r²SCAN gives the Pd-Pt-Cu compound Pd4Pt3Cu4 (C2/m) a D_calc of 13.71 g/cm^3, an E_hull (compound itself excluded from the hull) of 15 meV/atom, a cohesive energy of 4.56 eV atom⁻¹ and an electronic density of states at the Fermi level N(E_F) of 0.68 per eV per atom.

HSE06, on the structure from HSEsol, of the electrons alone, at long wavelengths gives strontium selenogallate (Cccm) an index of refraction calculated with HSE06 of 2.380 and a HSE06-calculated refractive-index anisotropy Δn of 0.284.

HSE06 predicts that iron gallium fluoride (FeGaF6) (R-3) has a band gap narrowing due to parallel spin alignment (HSE06) of 0.06 eV and a HSE06 band gap in the ferromagnetic state of 5.18 eV.

r²SCAN gives cerium rhodium arsenide (CeRhAs) (Pnma) a D_calc of 8.72 g/cm^3 and a cohesive energy of 5.35 eV atom⁻¹.

r²SCAN predicts that the La-Ru-Rh-Ga compound La3Ru2Rh4Ga9 (Cmmm) has a magnetic moment per atom of 0.0 μB per atom.

GGA-PBE predicts that rubidium sodium telluride (RbNaTe) (P4/nmm) has a bulk modulus K of 16 GPa.

r²SCAN gives the V-Ni compound VNi3 (I4/mmm) a G of 109 GPa and a Young's modulus of 283 GPa.

r2SCAN+U predicts that zinc iron oxide (Zn3Fe2O6) (R3m) has a mean atomic volume of 11 Å^3/atom.

HSE06 predicts that Cs2Pb(SeO3)2 (R-3m) has a calculated band gap E_g of 4.3 eV.

r²SCAN predicts that Dy2CuO4 (I4/mmm) has a D_calc of 8.77 g/cm^3 and an E_hull (compound itself excluded from the hull) of 20 meV/atom.

r2SCAN+U fit to orders, Monte Carlo gives cesium iron oxide (CsFeO2) (Cc) (transition: Curie) a Curie temperature from exchange parameters fitted to energies of magnetic configurations of 860 K.

PET-OMat, harmonic (on a structure that the potential relaxed and DFT didn't) predicts that Cd3Fe(SO4)4 (Pm) (element: Fe) has a lowest Γ-point optical phonon frequency from a machine-learned potential (negative if imaginary) of 45 cm-1, a highest Γ-point phonon frequency without LO-TO splitting (machine-learning potential) of 1133 cm-1, a minimum phonon frequency over cell-doubling q-points with a machine-learned interatomic potential (negative values denote imaginary frequencies) of 41 cm-1, a MLIP minimum phonon frequency ω_min (negative if imaginary, otherwise 0) of 0 cm-1, a maximum phonon frequency (machine-learning potential) of 1181 cm-1 and a mean phonon frequency ⟨ω⟩ (MLIP) of 444 cm-1.

r²SCAN gives TiMnAs2 (P-3m1) a mean atomic volume of 17 Å^3/atom.

r2SCAN+U gives magnesium nickel iron oxide (MgNiFeO4) (Imma) a D_calc of 4.64 g/cm^3 and an electronic density of states at the Fermi level N(E_F) of 0.198 per eV per atom.

r2SCAN+U predicts that CoAlBO4 (I-4) has a mean atomic volume of 10 Å^3/atom.

r2SCAN+rVV10 gives rubidium bismuth fluoride (RbBi2F7) (C2) a formation enthalpy of -2.7 eV atom⁻¹.

HSE06 gives lanthanum gold oxide (LaAu3O6) (P-3m1) a calculated E_g (direct) of 3.57 eV.

GGA-PBE gives the La-Pd-Cu-Al compound La2Pd6Cu3Al8 (R-3m) a calculated band gap E_g of 0.0 eV.

r2SCAN+D4 gives Ti2AsTe2 (P-3m1) a formation enthalpy of -0.9 eV atom⁻¹.

r2SCAN+rVV10 gives niobium triiodide (Cc) (remark: the magnetic order is undecided) a highest magnetic moment on any atom of 0.69 μ_B, a μ_0M_s of 0.08 T, a magnitude of the spin polarisation of the Fermi-level density of states of 100 % and a lowest energy among non-FM spin configurations, referenced to FM of 4 meV per magnetic atom.

HSE06 gives samarium iron molybdenum oxide (Sm2FeMoO6) (P2_1/c) a D_calc of 7.54 g/cm^3 and an E_hull (compound itself excluded from the hull) of 38 meV/atom.

r2SCAN+rVV10 gives the Li-La-Bi compound Li3LaBi2 (P-3m1) a calculated band gap E_g of 0.4 eV.

r²SCAN predicts that the Mn-Ir-Pt-Al compound Mn2IrPt2Al2 (I4/mmm) has a highest magnetic moment on any atom of 4.04 μ_B, a μ_0M_s of 0.00 T, a magnitude of the spin polarisation of the Fermi-level density of states of 0.0 % and a lowest energy among non-FM spin configurations, referenced to FM of -146 meV per magnetic atom.

r²SCAN predicts that RbCu2Br3 (Cmcm) has a D_calc of 4.39 g/cm^3 and a cohesive energy of 3.00 eV atom⁻¹.

r²SCAN gives platinum tin selenide (PtSnSe) (Pca2_1) a D_calc of 10.35 g/cm^3, an E_hull (compound itself excluded from the hull) of -115 meV/atom and a cohesive energy of 4.46 eV atom⁻¹.

r²SCAN gives protactinium indium germanide (Pa2InGe2) (P4/mbm) a formation enthalpy of -0.3 eV atom⁻¹.

GGA-PBE predicts that potassium barium niobium oxide (KBaNb2O6) (P4/mmm) has a D_calc of 5.62 g/cm^3, an E_hull (compound itself excluded from the hull) of -8 meV/atom, a cohesive energy of 6.26 eV atom⁻¹ and an electronic density of states at the Fermi level N(E_F) of 0.20 per eV per atom.

GGA-PBE gives Ta9Os9Rh2 (I4/m) a mean atomic volume of 16 Å^3/atom.

r²SCAN predicts that BeVO2(AsO4) (Cc) has a D_calc of 3.27 g/cm^3, an E_hull (compound itself excluded from the hull) of 13 meV/atom and a cohesive energy of 5.27 eV atom⁻¹.

In the lab, SrAlGe (P-6m2) shows a band gap of 0 eV (a metal, no gap). r²SCAN gives strontium aluminum germanide (SrAlGe) (P-6m2) a calculated band gap E_g of 0.0 eV.

r²SCAN gives Sb4Si3S12 (P23) a formation enthalpy of 0.0 eV atom⁻¹.

DD-r2SCANH with spin-orbit coupling gives thallium barium oxide (Tl4Ba3O5) (P-3m1) a smallest vertical gap relative to the band gap E_g, both from DD-r2SCANH of 0.04 eV.